crystal, method, mean atomic volume [Å³/atom], lab value
ilmenite-type BiNaO3, vdW-DF-cx, 15, volume = 14.31 Å³/atom (diffraction)
zinc blende BSb, optB88-vdW, 18, -